DFT results

In the lab, TiRh (P4/mmm) shows a volume of 14.60 Å³/atom (diffraction). With vdW-DF-cx, we obtain for L10 TiRh an atomic volume of 14 Å3/atom.

Experimentally, Cs3Sb2Cl9 (orthorhombic beta phase, Pnma) has an optical gap of 2.98 eV (UV-vis diffuse reflectance). Calculations on trigonal cesium antimony chloride (P321) with HSE06+D3 yield a calculated smallest valence-to-conduction band separation at the same k-point of 2.99 eV.

Measurements on MgAl2O4 (Fd-3m) find a = 8.102 Å (spinel). With RPBE, we obtain for MgAl2O4 spinel (Fd-3m) a lattice parameter a of 8.235 angstrom.

In experiments on CdCl2 (R-3m), the band gap is 6.4 eV (single crystal, near-normal-incidence reflectance). With G0W0 from HSE06, we obtain for CdCl2 (R-3m) (on the r2SCAN+rVV10 structure) a calculated smallest valence-to-conduction band separation at the same k-point of 6.43 eV.

In experiments on PtSb2 (Pa-3), the volume is 22.28 Å³/atom (diffraction). Calculations on geversite (platinum diantimonide) with r²SCAN yield an atomic volume of 23 Å3/atom.

With HSE06+D3, we obtain for kesterite-type CZTS a calculated smallest valence-to-conduction band separation at the same k-point of 1.54 eV.

With r²SCANh, we obtain for spinel zinc thiochromite a spin moment per Cr atom of 2.81 μ_B.

In experiments on Ni3TeO6 (R3), the volume is 10.37 Å³/atom (292 K, diffraction). With PBE, we obtain for rhombohedral Ni3TeO6 (nickel orthotellurate) (R3) an atomic volume of 11 Å3/atom.

In experiments on LaFeO3 (Pnma), the formation enthalpy is -1351 kJ/mol, or -2.801 eV/atom (compiled experimental thermochemistry). With PBEsol, we obtain for lanthanum orthoferrite (LaFeO3) a heat of formation of -2.5 eV per atom.

In the lab, La3 Se4 (I-43d) shows a = 9.06 Å (diffraction). With B3LYP, we obtain for cubic La3 Se4 (I-43d) a lattice parameter a of 9.236 angstrom.

In the lab, BaTm2ZnO5 (Pnma) shows a = 12.255, b = 5.678, c = 7.019 Å (diffraction, on the paper's own axes). Calculations on BaTm2ZnO5 (Pnma) with HSE06+D3 yield a lattice parameter a of 12.052 angstrom, a b lattice parameter of 5.586 angstrom and a unit-cell parameter c of 6.902 angstrom.

In the lab, CuGeO3 (Pmma) shows a band gap of 3.5 eV (orthorhombic chain germanate, optical absorption). Calculations on orthorhombic copper germanate with HSE06 yield a calculated bandgap of 4.2 eV.

Calculations on orthorhombic Ba2 In1 Sm1 Te5 (Cmc2_1) (r2SCAN+rVV10 optimized structure) with G0W0 and the Wannier-Mott model, for the lowest exciton, which may be dark or indirect (remark: with the binding by the Wannier–Mott model; 4f levels left out) yield a calculated E_g (optical) of 1.70 eV.

Measurements on BeO (P63mc) find a formation enthalpy of -145.7 kcal/mol (bromellite). With rVV10, we obtain for wurtzite beryllium oxide a heat of formation of -2.9 eV per atom.

Measurements on BiSBr (Pnma) find a band gap of 1.88 eV (SbSI type). With HSE06, corrected for spin-orbit coupling, we obtain for demicheleite-(Br) (bismuth sulfobromide) (Pnma) a calculated bandgap of 1.9 eV.

Experimentally, ZrFe2 (Fd-3m) has a formation enthalpy of -75 kJ/mol. With RPBE, we obtain for C15 ZrFe2 a heat of formation of -0.3 eV per atom.

In experiments on GeS2 (P21/c), the formation enthalpy is -125 kJ/mol (at 298 K, by fluorine bomb calorimetry). Calculations on high-temperature germanium disulfide with PBEsol yield a heat of formation of -0.3 eV per atom.

Measurements on FeSi2 (Cmce) find a = 9.879, b = 7.801, c = 7.837 Å (polycrystal, 295 K, powder X-ray diffraction, on the paper's own axes). With HSE06, we obtain for orthorhombic FeSi2 (iron disilicide) (Cmce) a lattice parameter a of 9.779 angstrom, a b lattice parameter of 7.650 angstrom and a unit-cell parameter c of 7.728 angstrom.

When CaCO3 (R-3c) is measured, the formation enthalpy is -1206 kJ/mol (calcite, 298 K). With rev-vdW-DF2, we obtain for calcite calcium carbonate (R-3c) a heat of formation of -2.4 eV per atom.

When Fe2GeO4 (Fd-3m) is measured, the volume is 10.63 Å³/atom (diffraction). With BLYP, we obtain for spinel iron orthogermanate an atomic volume of 11 Å3/atom.

With PBE+U, we obtain for tarapacaite (potassium chromate) a maximum Gamma-point phonon wavenumber with the LO-TO correction of 956 cm⁻¹.

With B3LYP, we obtain for tetragonal Ce1 Co1 In5 (P4/mmm) a heat of formation of -0.3 eV per atom.

Experiment gives Ho1 Ir1 (Pm-3m) a formation enthalpy of -161 kJ/mol (298 K, high temperature calorimetry). Calculations on cubic Ho1 Ir1 (Pm-3m) with MS2 yield a heat of formation of -0.8 eV per atom.

As measured, CaZn2P2 (P-3m1) has a volume of 19.31 Å³/atom (diffraction). With SCAN, we obtain for CaZn2P2 (P-3m1) an atomic volume of 19 Å3/atom.

Calculations on NaOsO3 (Pnma) with AM05 yield an aggregate shear modulus of 93.6 GPa, an isotropic Young's modulus of 235 GPa, a Poisson coefficient ν in the isotropic approximation of 0.253, a single-crystal elastic constant C11 of 280 GPa, a single-crystal elastic constant C12 of 68.0 GPa and a single-crystal elastic constant C13 of 143 GPa.

With LDA, we obtain for monoclinic CrP4 (chromium tetraphosphide) (C2/c) a longitudinal velocity of sound of 8.49 km/s, a speed of sound (shear) of 5.25 km/s and a Debye characteristic temperature of 701 K.

In experiments on SiC (F-43m), the refractive index is 2.64 (3C, at 620 nm, 293 K). In experiments on SiC (phase not stated), the size of the birefringence is 0.043 (visible). Calculations on β-silicon carbide (geometry: r2SCAN) with r²SCAN with independent particles and HSE06's gap, at long wavelengths yield a refractive index (RI) of 2.47 and a birefringence Δn of 0.000.

Experiment gives DyVO4 (I41/amd) a = 7.143, c = 6.313 Å (zircon). Calculations on DyVO4 (I41/amd) with PBE+D3 yield a lattice parameter a of 7.140 angstrom and a unit-cell parameter c of 6.283 angstrom.

Experiment gives Ga1 S8 V4 (F-43m) a saturation moment per atom of 0.062 μB. Calculations on cubic Ga1 S8 V4 (F-43m) with RPBE yield a magnetic moment per atom of 0.4 μ_B/atom.

In experiments on TmPO4 (I41/amd), the bulk modulus is 144 GPa (zircon, 300 K, high-pressure XRD). With PBE+D3, we obtain for TmPO4 (I41/amd) a bulk modulus of 154 GPa.

With PBEsol, we obtain for AgPd(IO3)3 (P-1) (remark: it relaxed far from the starting structure) a lattice parameter a of 7.106 angstrom, a b lattice parameter of 8.825 angstrom, a unit-cell parameter c of 7.738 angstrom, a lattice angle α of 66.37 °, a lattice angle β of 85.74 ° and a γ of 91.73 °.

Measurements on InSb (F-43m) find a zone-centre TO phonon of 22.6 meV (300 K). With r²SCAN+D4, we obtain for zincblende indium antimonide (F-43m) a ν_TO(Γ) of 176 cm⁻¹.